Q: What does MACE-MPA-0 (machine-learned potential) give for Mg2S7Zn5 (R3m, No. 160) (fixed Mg2Cd5S7 cell) (remark: without LO-TO splitting)?
A: The highest-frequency Γ mode without LO–TO splitting is 296 cm^-1.

Task: estimate the hybrid DFT (HSE06) result for As3Ga2N3Sb4 (Pmm2, No. 25) (remark: without LO-TO splitting).
Answer: highest-frequency Γ mode without LO–TO splitting 501 cm^-1

Task: estimate the HISS+SOC result for chalcopyrite CuGaS2 (I-42d) (-3% uniaxial strain along [110], other dimensions held) (remark: without LO-TO splitting).
Answer: highest-frequency Γ mode without LO–TO splitting 397 cm^-1
Measurements on unstrained CuGaS2 (chalcopyrite, I-42d) find a highest zone-centre phonon of 372 cm⁻¹ (Raman spectroscopy).

Q: What does SOGGA give for CaLaAuIn (F-43m) (remark: without LO-TO splitting)?
A: The highest-frequency Γ mode without LO–TO splitting is 172 cm^-1.

Q: What does DFT (PBEsol) give for Co2Mo (Immm, No. 71) (remark: without LO-TO splitting)?
A: The highest-frequency Γ mode without LO–TO splitting is 244 cm^-1.

Task: estimate the DFT (r2SCAN) result for AlAs7In6 (R3m, No. 160) (remark: without LO-TO splitting).
Answer: highest-frequency Γ mode without LO–TO splitting 359 cm^-1

Q: What does DFT (r2SCAN) give for SrMgAg2 (R-3m) (remark: without LO-TO splitting)?
A: The highest-frequency Γ mode without LO–TO splitting is 246 cm^-1.

Q: What does r2SCAN+D3(BJ) give for S6Te2Zr (C2/m, No. 12) ((001) biaxial strain, ε = -2%) (remark: without LO-TO splitting)?
A: The highest-frequency Γ mode without LO–TO splitting is 318 cm^-1.

Task: estimate the hybrid DFT (HSE06) result for Au2CaGe2 (I4/mmm, No. 139) (remark: without LO-TO splitting).
Answer: highest-frequency Γ mode without LO–TO splitting 249 cm^-1

Task: estimate the DFT (r2SCAN) result for ordered CdBe2S2.5Se0.5 (R3m, No. 160) (remark: without LO-TO splitting).
Answer: highest-frequency Γ mode without LO–TO splitting 647 cm^-1

Task: estimate the r2SCAN+rVV10 result for GeInS4Sb (R3m, No. 160) (remark: without LO-TO splitting).
Answer: highest-frequency Γ mode without LO–TO splitting 296 cm^-1

Task: estimate the DFT (PBEsol) result for Mo3N2 (R-3c, No. 167) (remark: without LO-TO splitting).
Answer: highest-frequency Γ mode without LO–TO splitting 624 cm^-1

Task: estimate the DFT (PBEsol) result for AlNi2 (Cmc21, No. 36) (remark: without LO-TO splitting).
Answer: highest-frequency Γ mode without LO–TO splitting 371 cm^-1

Q: What does PET-OMAD-S (machine-learned potential) give for GaIr2SiSr2 (P4mm, No. 99) (remark: without LO-TO splitting)?
A: The highest-frequency Γ mode without LO–TO splitting is 360 cm^-1.

Q: What does rVV10 give for tin ditelluride (SnTe2) (P-3m1, No. 164) (remark: without LO-TO splitting)?
A: The highest-frequency Γ mode without LO–TO splitting is 129 cm^-1.

Q: What does SevenNet-0 (machine-learned potential) give for ordered Rb0.5Cs0.5ZnP (P-3m1, No. 164) (remark: without LO-TO splitting)?
A: The highest-frequency Γ mode without LO–TO splitting is 238 cm^-1.

Task: estimate the PET-MAD-S 1.6 (machine-learned potential) result for Al2CuLiTe4 (I-4, No. 82) (remark: without LO-TO splitting).
Answer: highest-frequency Γ mode without LO–TO splitting 351 cm^-1

Q: What does MACE-MPA-0 (machine-learned potential) give for InSc2Zn (Pmmm, No. 47) (remark: without LO-TO splitting)?
A: The highest-frequency Γ mode without LO–TO splitting is 190 cm^-1.

Task: estimate the DFT (PBEsol) result for In4AlP4Sb (R3m) (on the lattice of In4AlAs4Sb) (remark: without LO-TO splitting).
Answer: highest-frequency Γ mode without LO–TO splitting 381 cm^-1

Task: estimate the DFT (PBEsol) result for Br2CdCl2K2 (C2/m, No. 12) (-2.25% biaxial strain in (001), no Poisson relaxation) (remark: without LO-TO splitting).
Answer: highest-frequency Γ mode without LO–TO splitting 237 cm^-1

Task: estimate the SevenNet-l3i5 (machine-learned potential) result for AuK5O2S (P4/mmm, No. 123) (remark: without LO-TO splitting).
Answer: highest-frequency Γ mode without LO–TO splitting 553 cm^-1

Task: estimate the SevenNet-l3i5 (machine-learned potential) result for ordered CaCu2Te1.5Se0.5 (Cm, No. 8) (under 3 GPa pressure) (remark: without LO-TO splitting).
Answer: highest-frequency Γ mode without LO–TO splitting 210 cm^-1

Q: What does MACE-MPA-0 (machine-learned potential) give for La4Sc2O9 (P-3m1) (remark: without LO-TO splitting)?
A: The highest-frequency Γ mode without LO–TO splitting is 614 cm^-1.

Task: estimate the MACE-MPA-0+D3(BJ) (machine-learned potential) result for pseudocubic P4Si3 (P-43m, No. 215) (remark: without LO-TO splitting).
Answer: highest-frequency Γ mode without LO–TO splitting 463 cm^-1
In experiments on P4Si3 (P-43m), the highest zone-centre phonon is 494 cm⁻¹ (nanostructure, infrared absorption).

Q: What does DFT (r2SCAN) give for MoN2Ti2V (Imm2, No. 44) (-3% strain applied along the [001] axis) (remark: without LO-TO splitting)?
A: The highest-frequency Γ mode without LO–TO splitting is 666 cm^-1.

Task: estimate the DFT (PBEsol) result for ordered BeSiP1.5Sb0.5 (C2, No. 5) (remark: without LO-TO splitting).
Answer: highest-frequency Γ mode without LO–TO splitting 592 cm^-1

Task: estimate the DFT (r2SCAN) result for MnCo2Ge (Fm-3m) (remark: without LO-TO splitting).
Answer: highest-frequency Γ mode without LO–TO splitting 283 cm^-1

Q: What does DFT (PBEsol) give for GaNaS2 (P-3m1, No. 164) (remark: without LO-TO splitting)?
A: The highest-frequency Γ mode without LO–TO splitting is 317 cm^-1.

Task: estimate the DFT (PBEsol) result for ordered NbAs0.25P0.75 (Pmm2, No. 25) (remark: without LO-TO splitting).
Answer: highest-frequency Γ mode without LO–TO splitting 386 cm^-1

Q: What does DFT (PBEsol) give for C8Mo2Si3Ti3 (P3m1, No. 156) (remark: without LO-TO splitting)?
A: The highest-frequency Γ mode without LO–TO splitting is 794 cm^-1.

Task: estimate the DFT (r2SCAN) result for Pb4Mg3Se2Te5 (R3m) (remark: without LO-TO splitting).
Answer: highest-frequency Γ mode without LO–TO splitting 269 cm^-1

Q: What does r2SCAN+D3(BJ) give for zirconium(IV) molybdate (ZrMo2O8) (C2/m, No. 12) (remark: without LO-TO splitting)?
A: The highest-frequency Γ mode without LO–TO splitting is 998 cm^-1.